Simulation summary

With PET-OMat-S (machine-learned potential), we obtain for rhombohedral LaInS2 (R-3m) (+3% biaxial strain in the (0001) plane) an average volume per atom of 30.1 A^3/atom. With MACE-MPA-0 (machine-learned potential), we obtain for C40 TaSi2 an average volume per atom of 14.5 A^3/atom. In the lab, TaSi2 (P6422) shows a volume of 14.47 Å³/atom (diffraction). Calculations on rhombohedral MgNiSn2O6 (R3) (spins alternating (0001) planes) with r²SCAN50 yield an average volume per atom of 10.8 A^3/atom. With DFT (r2SCAN), we obtain for trigonal Li2CeN2 (P-3m1) an average volume per atom of 12.0 A^3/atom. With PET-OMat-S (machine-learned potential), we obtain for monoclinic TiMoAl6 (C2/m) an average volume per atom of 15.4 A^3/atom. With hybrid DFT (HSE06), we obtain for monoclinic RbCdInI4Br2 (C2) (+0.75% biaxial strain in the (001) plane) an average volume per atom of 43.5 A^3/atom. With PET-MAD-S 1.6 (machine-learned potential), we obtain for ScSe2 (C2/m) an average volume per atom of 24.6 A^3/atom. Calculations on rhombohedral GaBiS2 (R-3m) with DFT-LDA yield an average volume per atom of 22.4 A^3/atom. With DFT (r2SCAN), we obtain for orthorhombic Cs2Rh2NiS4 (Cmme) (-0.8% biaxial strain in the (001) plane) an average volume per atom of 25.1 A^3/atom. With r²SCAN+D3(BJ)-ATM, we obtain for hexagonal SrIn (P63/mmc) an average volume per atom of 41.0 A^3/atom. Calculations on hexagonal Y3PdIn5 (P-62m) with hybrid DFT (HSE06) yield an average volume per atom of 24.0 A^3/atom. Calculations on monoclinic ZrSn2PtSe8 (P2/m) (at 4 GPa) with PET-OMat-S+D3(BJ) (machine-learned potential) yield an average volume per atom of 22.3 A^3/atom. Calculations on SrCrF4 (I4/mcm) (spins alternating (101) planes) with DFT (PBEsol) yield an average volume per atom of 14.5 A^3/atom. When SrCrF4 (I4/mcm) is measured, the volume is 14.64 Å³/atom (diffraction). Calculations on B2 NiTi (at 4 GPa) with DFT (r2SCAN) yield an average volume per atom of 13.1 A^3/atom. Experiment gives NiTi (P21/m) at ambient pressure a volume of 13.73 Å³/atom (diffraction). With PET-MAD-S 1.6 (machine-learned potential), we obtain for rutile SnO2 (P42/mnm) an average volume per atom of 12.1 A^3/atom. Experiment gives SnO2 (P42/mnm) a volume of 11.92 Å³/atom (diffraction). Calculations on orthorhombic Pd6AgAl2 (Fmmm) with r²SCAN+rVV10 yield an average volume per atom of 14.6 A^3/atom. Calculations on Ti2AlC MAX phase (-2% uniaxial strain along [0001]) with SevenNet-l3i5 (machine-learned potential) yield an average volume per atom of 13.8 A^3/atom. Calculations on monoclinic Mg3Sn3Se2Te4 (C2/m) (+2% uniaxial strain along [001]) with DFT (r2SCAN) yield an average volume per atom of 28.4 A^3/atom. With SevenNet-0 (machine-learned potential), we obtain for cubic GeP2 (Pa-3) an average volume per atom of 18.1 A^3/atom. Calculations on monoclinic TiRuNiSi3 (Pm) with DFT (r2SCAN) yield an average volume per atom of 13.0 A^3/atom. With MACE-MPA-0 (machine-learned potential), we obtain for monoclinic Mn6Fe3Co2Ni (Cm) (Cm order with 67% unlike pairs) an average volume per atom of 10.6 A^3/atom. With SG4, we obtain for TaCu3 (P63/mmc) an average volume per atom of 13.1 A^3/atom. Calculations on MnFe6Pt (Pmm2) with DFT (PBEsol) yield an average volume per atom of 11.7 A^3/atom. With rigid-ion Morse (force field), we obtain for monoclinic MgZnO2 (C2/m) (-3% biaxial strain in the (001) plane) an average volume per atom of 8.9 A^3/atom.